DFT results

According to DFT (r2SCAN), neutral Ti_Hf (site 3 of 3) in Hf3TiVN5 (R3m, rhombohedral) (supercell of 40 atoms) (remark: doubtful: the cells may differ in a second way, such as a distortion that only some of them made, so their differences needn't come from the stated change) has a density of states N(E) averaged over approximately EF ± 0.4 eV of 0.401 states/eV per atom.

According to HISS, S_O in rhombohedral LaCuO3 (substituted fraction x = 1/24) (remark: doubtful: the cell isn't fully relaxed) has a density of states N(E) averaged over approximately EF ± 0.4 eV of 0.008 states/eV per atom.

At the HSE03 level, BaCu2Ga5 (Immm, orthorhombic) shows a density of states N(E) averaged over approximately EF ± 0.4 eV of 0.281 states/eV per atom.

At the DFT (PBEsol) level, Y2Cu4SnGe3 (C222, orthorhombic) shows a density of states N(E) averaged over approximately EF ± 0.4 eV of 0.328 states/eV per atom.

At the DFT (PBEsol) level, neutral V_Ir in HfIrGe (P63mc, hexagonal) (supercell of 36 atoms) shows a density of states N(E) averaged over approximately EF ± 0.4 eV of 0.549 states/eV per atom.

At the hybrid DFT (HSE06) level, neutral V_Au in BaAuZn2Ga (I4mm, tetragonal) (supercell of 25 atoms) shows a density of states N(E) averaged over approximately EF ± 0.4 eV of 0.401 states/eV per atom.

At the optB88-vdW level, neutral Sn_Pt in NbSnPt2S8 (C2/m, monoclinic) (supercell of 24 atoms) (remark: doubtful: the cells may differ in a second way, such as a distortion that only some of them made, so their differences needn't come from the stated change) shows a density of states N(E) averaged over approximately EF ± 0.4 eV of 0.203 states/eV per atom.

According to DFT (r2SCAN), neutral Hf_Ti (site 2 of 2) in HfTi3Mo4C8 (P2/m, monoclinic) (supercell of 32 atoms) has a density of states N(E) averaged over approximately EF ± 0.4 eV of 0.314 states/eV per atom.

At the r2SCAN+D3(BJ) level, a neutral Se vacancy (site 6 of 9) in HfPt4Se9Te (P3m1) (45-atom cell) shows a density of states N(E) averaged over approximately EF ± 0.4 eV of 0.237 states/eV per atom.

According to DFT (LDA), neutral V_Sn (site 2 of 4) in Y3Sn7 (Cmmm, orthorhombic) (supercell of 30 atoms) has a density of states N(E) averaged over approximately EF ± 0.4 eV of 0.468 states/eV per atom.

At the WC level, paramelaconite (Cu4O3) shows a density of states N(E) averaged over approximately EF ± 0.4 eV of 0.454 states/eV per atom, a spin polarization near the Fermi level of 4.35 % and a highest spin moment of any atom of 0.228 Bohr magnetons. In experiments on Cu4O3 (I41/amd), the ordered moment is 0.46 μB (single crystal, for Cu, single-crystal neutron diffraction).

According to hybrid DFT (HSE06), Zr6RuTe2 (P31m) has a density of states N(E) averaged over approximately EF ± 0.4 eV of 0.557 states/eV per atom.